1. Ta4TiC5 in R-3m, V substituting for Ta (site 2 of 2), 1 in 16: N12 N(E) within ~0.4 eV of EF 0.333 states/eV per atom
2. Rh4Pt in I4/m: DFT-PBEsol N(E) within ~0.4 eV of EF 1.451 states/eV per atom
3. NpAl2 in Fd-3m: HISS (remark: doubtful: the cells may be in different spin or electronic states, so their differences needn't come from the stated change) N(E) within ~0.4 eV of EF 0.370 states/eV per atom, electron spin polarization in an energy window around EF 17.21 %, maximum atom-resolved spin moment 3.951 μ_B; vs experiment: ordered moment 1.51 μB (polycrystal, for Np, Mössbauer hyperfine field)
4. ScCoSn4 in Fmmm: vdW-DF2 N(E) within ~0.4 eV of EF 0.565 states/eV per atom